PbSnSSe (space group Cm), Br substituting for S (site 1 of 2), 1 in 9
functional: DFT-HSE06
remark: doubtful
substitution energy: 0.25 eV

tetragonal HfTi4NbN6 (space group P4mm), neutral titanium antisite on the niobium site (TiNb), 48-atom cell, chemical potentials of the pure elements
functional: PET-OMat-S (machine-learned potential)
formation energy: -1.86 eV

SrAl2O4 (space group P63), N substituting for O (site 2 of 4), 1 in 24
functional: DFT-PBEsol
lattice constant a: 8.927 Å
lattice constant c: 8.370 Å
mean distance from the doped site to its 2 nearest neighbours: 1.848 Å
change in volume per atom: 0.683 %

tetragonal HfNi2Si2 (space group I4/mmm), lead atom occupying a nickel lattice site (PbNi), 25% Pb-doped
functional: MN12-SX
density of states within about 0.4 eV of the Fermi level: 0.221 states/eV per atom

TiN3Cl3 (space group P-1), neutral Ti vacancy, 28-atom cell
functional: r²SCAN+D3(BJ)
net spin moment of the cell: 2 μB
largest spin moment on one atom: 0.385 μB

orthorhombic SbAsTe3 (space group Pnma), two-dimensional (2D) nanosheet, 1 ML
functional: sX-LDA
calculated smallest direct gap: 1.199 eV

orthorhombic RuPdGaAl (space group Pmmm), mercury atom occupying a gallium lattice site (HgGa), 1 of 8 replaced
functional: DFT-r2SCAN
density of states within about 0.4 eV of the Fermi level: 0.266 states/eV per atom

Ti6CoGa2 (space group P-62m), neutral Ti vacancy (13-fold site), 27-atom cell, from the pure elements
functional: DFT-r2SCAN
formation energy: 2.69 eV

tetragonal Y2AgZn3Ga4 (space group P-4m2), indium atom occupying a zinc lattice site (InZn) (4-fold site), 1 of 12 replaced
functional: PET-OMAD-S (machine-learned potential)
substitution energy: 0.17 eV

monoclinic Pt5Pd (space group P2/m)
functional: DFT (LDA)
density of states within about 0.4 eV of the Fermi level: 1.128 states/eV per atom

BaRh6Si4 (space group P-6m2), Ge substituting for Si (9-fold site), 1 in 12
functional: r²SCAN+SOC
density of states within about 0.4 eV of the Fermi level: 0.347 states/eV per atom

orthorhombic K2TlInAu4I8 (space group P222)
functional: PET-MAD-S 1.6 (machine-learned potential)
formation energy: -0.74 eV per atom

SrPd4Si2 (space group P42/mnm)
functional: DFT-PBEsol
bulk modulus: 141 GPa

orthorhombic LiTiNO (space group Pmmn), neutral lithium antisite on the titanium site (LiTi), 32 atoms per supercell
functional: DFT-HSE06
calculated gap between filled and empty levels: 0.000 eV

Sc2TeSe (space group P63/mmc), (11-20) surface, 9.7 Å film
functional: DFT-r2SCAN
surface energy: 0.88 J/m²

cubic ZrIr2Zn(110) surface (space group Fm-3m), d_slab = 4.4 Å
functional: DFT-PBEsol
work function: 4.27 eV

NaAcTe2, (11-20)-cut slab, ~9 Å thick ({110} of the parent cubic lattice), outermost Ac replaced by Bi
functional: DFT-HSE06
electron affinity: 3.72 eV

monoclinic CoIrGe2 (space group P21)
functional: DFT-HSE06
remark: doubtful: it includes the strain energy of another functional's geometry
energy of mixing from CoGe and IrGe in the P213 structure: -13.40 meV/atom

cubic ScZrRuFe(110) surface (space group F-43m), d_slab = 6.7 Å
functional: DFT-HSE06
calculated band gap: 0.00 eV

hexagonal MgRuAs(10-10) surface (space group P-62m), d_slab = 11.6 Å
functional: HSE12
calculated band gap: 0.00 eV

tetragonal FeCo4Al3(110) surface (space group P4/mmm), d_slab = 8.0 Å
functional: PBEsol+DMFT
largest lasting moment of a d shell in the paramagnet: 2.609 μB
largest instantaneous moment of a d shell: 2.812 μB

In3Ga4AlAs8 (space group Amm2), neutral In vacancy (site 2 of 3), 32-atom cell, from the pure elements
functional: DFT-HSE06
remark: doubtful: it includes the strain energy of another functional's geometry
formation energy: 4.07 eV

tetragonal SrCu2SiS4 (space group I-42m)
functional: HSE03
calculated band gap: 2.41 eV
observed: SrCu2SiS4 (P3121): band gap = 3.04 eV (powder, 295 K, diffuse reflectance)

LaSnO (space group P4/nmm), (100) surface, 4.0 Å film
functional: DFT-PBEsol
remark: doubtful
density of states within about 0.2 eV of the Fermi level: 0.209 states/eV per atom

rhombohedral Ba2LaRuO6 (space group R-3)
functional: HSE12
remark: not the ground state
calculated widest gap near the Fermi level: 2.882 eV
calculated gap between filled and empty levels: 2.882 eV
largest spin moment on one atom: 1.954 μB
observed: Ba2LaRuO6 (P-1): ordered moment = 1.96 μB (powder, for Ru, neutron diffraction)

tetragonal Y2CoNiB2N2 (space group P-4m2), neutral yttrium vacancy (VY), 32-atom cell, chemical potentials of the pure elements
functional: MS0
remark: doubtful: it includes the strain energy of another functional's geometry
formation energy: 4.51 eV

GaAl3AsSb3 (space group P3m1), (11-20) surface, 4.3 Å film
functional: DFT-r2SCAN
surface energy: 0.47 J/m²

ZnN6 (space group P1)
functional: DD-r²SCANH
calculated widest gap near the Fermi level: 6.715 eV
calculated gap between filled and empty levels: 6.715 eV

MgZn3O4 (space group Cmcm)
functional: DFT-PBEsol
calculated smallest direct gap: 1.363 eV
observed: Mg0.25Zn0.75O (alloy, wurtzite, P63mc): band gap = 3.8 eV (film, 300 K, optical absorption)

trigonal Rb2NaRhCl6(10-10) surface (space group P-3m1), d_slab = 12.0 Å
functional: DFT-HSE06
calculated band gap: 3.66 eV

MgTlF3 (space group Pm-3m), Cd substituting for Tl, 1 in 8
functional: DFT-r2SCAN
net spin moment of the cell: 1 μB
largest spin moment on one atom: 0.511 μB

tetragonal Cs2PdHgBr6 (space group I4/mmm), sulfur atom occupying a bromine lattice site (SBr) (next to 1 Pd), 1 of 24 replaced
functional: DFT-PBEsol
substitution energy: 2.04 eV